Simulation summary

PET-OMat-S (machine-learned potential) run on MoIr2Co in Ama2 finished: formation energy = -0.25 eV per atom
MACE-MPA-0 (machine-learned potential) run on Hf8VMo in P2/m, 1/1 SL finished: shear modulus (Hill average) = 35.79 GPa, Young's modulus (Hill average) = 97.13 GPa, Poisson's ratio (Hill average) = 0.357, longitudinal speed of sound in a polycrystal = 3.564 km/s, transverse speed of sound in a polycrystal = 1.681 km/s, elastic Debye temperature = 205.3 K
vdW-DF-cx run on V4MnCrAl2 in Pmmm, 2 + 2 superlattice finished: theoretical band gap = 0.00 eV
HSE run on beta-HgS in F-43m finished: theoretical band gap = 0.43 eV; vs experimental value: HgS (F-43m): optical gap = 0.54 eV (film, absorption edge from transmission and reflection)
PET-OMat-S (machine-learned potential) run on TiNbMoCu in Pmmm, 2/2 SL finished: formation energy = -0.06 eV per atom
vdW-DF-cx run on Hf2Nb2C2SeS in P3m1, 2/2 SL (remark: doubtful: it includes the strain energy of another functional's geometry) finished: formation energy = -1.16 eV per atom
MS-PBEl run on ScTi2Co in P21/m finished: theoretical band gap = 0.00 eV
PBE0-1/3 run on LaCmBr6 in P-6 finished: magnetic moment = 0.88 μB per atom
GGA-PBEsol run on Rh2Ag in P-3m1 finished: density of states within about 0.4 eV of the Fermi level = 1.239 states/eV per atom, shear modulus (Hill average) = 91.14 GPa, Young's modulus (Hill average) = 239.3 GPa, elastic constant C11 = 396.2 GPa, elastic constant C12 = 149.9 GPa, elastic constant C13 = 123.2 GPa
LAK run on ZrS2 in Fm-3m finished: onset of strong absorption (10 per μm) = 1.655 eV, reflectance at 589 nm = 35.15 %, refractive index at 589 nm = 3.660, extinction coefficient at 589 nm = 0.926, refractive index at 193 nm = 1.036, extinction coefficient at 193 nm = 2.204; vs experimental value: ZrS2 (P-3m1): refractive index = 3.14 (in the basal plane)
rev-vdW-DF2 run on InSH in Pm finished: electron effective mass = 0.31 electron masses
r2SCAN+rVV10 run on alpha-Ti in P63/mmc finished: density of states within about 0.4 eV of the Fermi level = 1.121 states/eV per atom
HSE run on Ca6SeTeS4 in C2 finished: volume = 25.2 Å³ per atom
SevenNet-l3i5 (machine-learned potential) run on K2RuI6 in Fm-3m finished: volume = 40.7 Å³ per atom
GGA-PBEsol run on L12 TiIr3 in Pm-3m finished: density of states within about 0.4 eV of the Fermi level = 0.705 states/eV per atom
r2SCAN0 run on LaYAs2Te2 in P21/m, 2/2 SL (remark: doubtful) finished: theoretical band gap = 0.33 eV